DFT results

MgV2O6(110) slab (space group No. 12), film thickness 6.4 Å by LDA → electron affinity 5.10 eV
rhombohedral BN, free-standing 2D crystal, 2-layer-thick film by rev-vdW-DF2 (remark: doubtful) → electron affinity 1.71 eV [observed: BN (cubic, F-43m): electron affinity = -0.3 eV]
RbBiO2 (space group C2/c), (001) surface, 5.0 Å film by HSE06 → electron affinity 1.65 eV
wurtzite CdTe(10-10) slab (space group No. 186), film thickness 11.8 Å by PBE → electron affinity 3.84 eV [observed: CdTe (F-43m): electron affinity = 4.28 eV (p-type)]
rhombohedral Sb2Se3 (space group No. 166), free-standing 2D crystal, number of layers: 1 by r2SCAN+D3(BJ) → electron affinity 4.79 eV [observed: Sb2Se3 (Pnma): electron affinity = 4.15 eV]
Al2SeS(100) slab (space group No. 31), film thickness 9.4 Å by LDA → electron affinity 4.37 eV
rock-salt SrSe (space group Fm-3m), (110) surface, 15.4 Å film by HSE06@PBE → electron affinity 1.96 eV [observed: SrSe (Fm-3m): electron affinity = 1.77 eV (temperature dependence of conductivity and thermionic emission)]
zinc blende ZnS(110) slab, film thickness 11.6 Å by HSE06@PBE → electron affinity 3.34 eV [observed: electron affinity = 3.8 eV ((110) face, photoemission ionisation energy minus band gap)]
Sb4Se3Te3(010) slab (space group No. 12), film thickness 6.2 Å by WC (remark: doubtful: the cell's symmetry or starting geometry may have kept it from a lower structure) → electron affinity 4.57 eV
SnO (space group Pmn21), sheet, 2 layers by PBEsol+D3 → electron affinity 3.13 eV [observed: SnO (P4/nmm): electron affinity = 3.8 eV (printed film about 4 nm thick, UPS)]
BaCl2 (space group P-62m), (10-10) surface, 13.8 Å film by PBE0@PBE → electron affinity 1.38 eV
CuBiOTe (space group P4/nmm), (100) surface, 10.0 Å film by r2SCAN → electron affinity 3.79 eV
LiAlO2(001) slab (space group No. 92), film thickness 7.8 Å by WC → electron affinity 2.64 eV
Mg2ZnO3(001) slab (space group No. 71), film thickness 13.6 Å by LDA → electron affinity 3.34 eV
ilmenite-type CdSnO3(0001) slab, film thickness 5.0 Å by PBEsol → electron affinity 4.16 eV
rock-salt PbSe (space group Fm-3m), (001) surface, 12.4 Å film by PBE → electron affinity 3.49 eV [observed: PbSe (Fm-3m): electron affinity = 4.2 eV]